Computed values

Compound; Space group; Case; Method; Result; measured
BaAl2ZrO6; I-42m; -; rigid-ion Morse (force field); lowest Γ-point phonon frequency excluding acoustic modes (imaginary reported as negative) -210.7 cm⁻¹; -
WC-type niobium(III) nitride; -; -1% equibiaxial strain in (0001); optB88-vdW; lowest Γ-point phonon frequency excluding acoustic modes (imaginary reported as negative) 524.0 cm⁻¹; -
O3-type RuNaO2; -; uniaxial [0001] strain of -4.5%, laterally clamped; PET-OMat-S+D3(BJ) (machine-learned potential); lowest Γ-point phonon frequency excluding acoustic modes (imaginary reported as negative) 216.4 cm⁻¹; -
rutile GeO2; P42/mnm; -; DFT (r2SCAN); "lowest Γ-point phonon frequency excluding acoustic modes (imaginary reported as negative) 167.3 cm⁻¹; mean electronic dielectric constant ε∞ 4.008; isotropically averaged refractive index n(λ → ∞) 2.002"; electronic permittivity = 4.1 (in the basal plane), refractive index = 2.05 (tetragonal, rutile)
BiCuPCl; Pmn2_1, No. 31; -; DFT-PBEsol; lowest Γ-point phonon frequency excluding acoustic modes (imaginary reported as negative) 37.57 cm⁻¹; -
AlGaInAs3; P3m1, No. 156; -; PET-MAD-S 1.6 (machine-learned potential); lowest Γ-point phonon frequency excluding acoustic modes (imaginary reported as negative) 33.13 cm⁻¹; -
alpha-germanium(II) telluride; R3m, No. 160; at a pressure of 1.5 GPa; MACE-MPA-0 (machine-learned potential); lowest Γ-point phonon frequency excluding acoustic modes (imaginary reported as negative) 93.16 cm⁻¹; -
CdAu2Co4Li; Pmmm, No. 47; -; PET-OMat-S (machine-learned potential); lowest Γ-point phonon frequency excluding acoustic modes (imaginary reported as negative) -48.74 cm⁻¹; -
AsAl2BN4; Pm; -; PET-OMat-S (machine-learned potential); lowest Γ-point phonon frequency excluding acoustic modes (imaginary reported as negative) 132.9 cm⁻¹; -
GeZn2O3; P6_3mc, No. 186; -; DFT-PBEsol; lowest Γ-point phonon frequency excluding acoustic modes (imaginary reported as negative) -46.16 cm⁻¹; -
Al2PAs; R3m; +3% uniaxial strain along [0001]; DFT-PBE; lowest Γ-point phonon frequency excluding acoustic modes (imaginary reported as negative) 93.96 cm⁻¹; -
WSeTe; -; 2D sheet, in-plane strain: +1.5%, biaxial; Stillinger-Weber (force field); lowest Γ-point phonon frequency excluding acoustic modes (imaginary reported as negative) 130.3 cm⁻¹; -
ZrPb2SiO6; P4mm, No. 99; -; MACE-MPA-0 (machine-learned potential); lowest Γ-point phonon frequency excluding acoustic modes (imaginary reported as negative) -420.4 cm⁻¹; -
Cd5S2Se2Te; I-4m2, No. 119; ε_[001] = -3%, uniaxial; Stillinger-Weber (force field); lowest Γ-point phonon frequency excluding acoustic modes (imaginary reported as negative) 54.20 cm⁻¹; -
Mg2GePBr3; P4/mmm, No. 123; -; PET-OMAD-S (machine-learned potential); lowest Γ-point phonon frequency excluding acoustic modes (imaginary reported as negative) -96.66 cm⁻¹; -
wurtzite magnesium monosulfide; -; -; DFT-PBE; lowest Γ-point phonon frequency excluding acoustic modes (imaginary reported as negative) 88.94 cm⁻¹; -
ZrBaSi2; Amm2, No. 38; -; MACE-MPA-0 (machine-learned potential); lowest Γ-point phonon frequency excluding acoustic modes (imaginary reported as negative) 87.81 cm⁻¹; -
RuCo2Si; Fm-3m, No. 225; same cell size and shape as Co2FeSi; MACE-MPA-0 (machine-learned potential); lowest Γ-point phonon frequency excluding acoustic modes (imaginary reported as negative) 142.2 cm⁻¹; -
VGaSr2O6; Fm-3m, No. 225; -; CHGNet 0.3.0 (machine-learned potential); lowest Γ-point phonon frequency excluding acoustic modes (imaginary reported as negative) -103.2 cm⁻¹; -
CdI2-type magnesium diiodide; -; -; PBE+D3(BJ); "lowest Γ-point phonon frequency excluding acoustic modes (imaginary reported as negative) 66.68 cm⁻¹; mean electronic dielectric constant ε∞ 4.365; isotropically averaged refractive index n(λ → ∞) 2.089; birefringence (ne − no) -0.115"; -
BiPtRhCd; F-43m, No. 216; -; MACE-MPA-0 (machine-learned potential); lowest Γ-point phonon frequency excluding acoustic modes (imaginary reported as negative) 62.93 cm⁻¹; -
InScN2; R-3m, No. 166; +2% equibiaxial strain in (0001); DFT-PBEsol; lowest Γ-point phonon frequency excluding acoustic modes (imaginary reported as negative) 99.15 cm⁻¹; -
Bi2SbSe3; P3m1, No. 156; -; DFT (LDA); lowest Γ-point phonon frequency excluding acoustic modes (imaginary reported as negative) 21.14 cm⁻¹; -
Sb2Se2Te; -; 2D sheet; rev-vdW-DF2; lowest Γ-point phonon frequency excluding acoustic modes (imaginary reported as negative) 46.63 cm⁻¹; -
Pb3SnCGe3; Cm, No. 8; -; SevenNet-0 (machine-learned potential); lowest Γ-point phonon frequency excluding acoustic modes (imaginary reported as negative) 20.18 cm⁻¹; -
In2CaSe4; I-42m, No. 121; -; MACE-MPA-0 (machine-learned potential); lowest Γ-point phonon frequency excluding acoustic modes (imaginary reported as negative) 53.35 cm⁻¹; -
Ga2InSbN4; P-42m, No. 111; -; DFT (LDA); lowest Γ-point phonon frequency excluding acoustic modes (imaginary reported as negative) 87.50 cm⁻¹; -
Al2GaInS6; R3, No. 146; -; MACE-MPA-0 (machine-learned potential); lowest Γ-point phonon frequency excluding acoustic modes (imaginary reported as negative) 78.34 cm⁻¹; -
ZrHfGe2O8; P422, No. 89; -; PET-OMat-S (machine-learned potential); lowest Γ-point phonon frequency excluding acoustic modes (imaginary reported as negative) 129.8 cm⁻¹; -
ZrHfI8; P2, No. 3; -; SevenNet-0+D3(BJ) (machine-learned potential); lowest Γ-point phonon frequency excluding acoustic modes (imaginary reported as negative) 26.00 cm⁻¹; -
SnSiO4; P2; -; rigid-ion Morse (force field); lowest Γ-point phonon frequency excluding acoustic modes (imaginary reported as negative) 48.05 cm⁻¹; -
GaInP2; P3m1, No. 156; +3% equibiaxial strain in (0001); PET-OMat-S+D3(BJ) (machine-learned potential); lowest Γ-point phonon frequency excluding acoustic modes (imaginary reported as negative) 46.22 cm⁻¹; -